Formula & Space group & System & expt. & Method & Volume [Å3/atom] \\
\hline
antiperovskite Mn$_4$N & No. 221 & at 6 GPa & Mn4N (Pm-3m) at ambient pressure: volume = 11.57 Å³/atom (diffraction) & mBEEF & 12.1 \\
Pt$_2$Si$_3$ & No. 194 & - & - & DFT (r2SCAN) & 15.9 \\
TiCoCuIn & F-43m & - & - & DFT (r2SCAN) & 14.2 \\
SrPdP & No. 109 & -0.5% uniaxial strain along [100] & - & hybrid DFT (HSE06) & 21.6 \\
LaAgGaIn & F-43m & - & - & DFT (r2SCAN) & 23.2 \\
CaLa2Zn3 & P4/mmm & - & - & DFT-PBEsol & 24.7 \\
KAgF2 & R-3m & - & - & DFT-PBEsol & 21.3 \\
AlInSe2 & Cm & - & - & r2SCAN+SOC & 23.4 \\